Calculated properties

With MACE-MPA-0 (machine-learned potential), we obtain for ordered Sn0.5Ge0.5Se0.5Te0.5 in R3m (+2% uniaxial strain along [0001]) (remark: without LO-TO splitting) a highest zone-center phonon of 172 cm-1.
Calculations on HfSnS4 in Pc with MACE-MPA-0 (machine-learned potential) (remark: without LO-TO splitting) yield a highest zone-center phonon of 336 cm-1.
Calculations on antiperovskite ZnCNi3 (on the lattice of MgCNi3) with MACE-MPA-0 (machine-learned potential) (remark: without LO-TO splitting) yield a highest zone-center phonon of 470 cm-1.
Calculations on nickel oxide in P42/mmc (-1% uniaxial strain along [100]) with SevenNet-l3i5 (machine-learned potential) (remark: without LO-TO splitting) yield a highest zone-center phonon of 476 cm-1. Experimentally, unstrained NiO (R-3m) has a highest zone-centre phonon of 398.6 cm⁻¹ (295 K, infrared reflectivity).
Calculations on zirconium nitride in P63/mmc (+0.8% biaxial strain in the (0001) plane) with r²SCAN (remark: without LO-TO splitting) yield a highest zone-center phonon of 622 cm-1.
Calculations on a free-standing 2D crystal of molybdenum diselenide with SevenNet-l3i5 (machine-learned potential) (remark: without LO-TO splitting) yield a highest zone-center phonon of 338 cm-1.
Calculations on PdNiGe2 in Pmn21 with SevenNet-0 (machine-learned potential) (remark: without LO-TO splitting) yield a highest zone-center phonon of 229 cm-1.
Calculations on BiInO2Se in I4mm with SevenNet-l3i5 (machine-learned potential) (remark: without LO-TO splitting) yield a highest zone-center phonon of 484 cm-1.